Calculated properties

1. ordered CaIn0.5Ga0.5 in Fm-3m, No. 225: r2SCAN meta-GGA DOS(EF) 0.43 per eV per atom
2. RbBiBe2F8 in R32: r2SCAN meta-GGA number of electrons in occupied 2p states per F atom 5.6, VBM-referenced center of mass of the occupied F 2p partial DOS -2.20 eV
3. Sr2V2O4(SeO3)3 in P21/c: r²SCAN + SOC r²SCAN bandgap including SOC 2.77 eV [observed: band gap = 2.96 eV (powder, UV-vis diffuse reflectance)]
4. V4NiGaC2 in P-6m2, No. 187: r2SCAN meta-GGA magnetic moment on the nickel atom 0.19 Bohr magnetons
5. KAg2CuCl6 in P1, No. 1: r²SCAN+U+rVV10 V/N 24.1 A^3/atom
6. Sr3Al2Sn3 in Cmcm, No. 63: r2SCAN meta-GGA V/N 29.7 A^3/atom
7. PtAlTe4 in C2/m, No. 12: r²SCAN+rVV10 ε2^inter(0.5 eV) 22, ε2^inter(0.75 eV) 21, ε2^inter(1 eV) 21, ε2^inter(1.25 eV) 25, ε2^inter(1.5 eV) 24, ε2^inter(2 eV) 24
8. V4Al2CN in P-3m1, No. 164: r2SCAN meta-GGA reflectance dip wavelength 650 nm, R_min at the reflectivity dip 39 %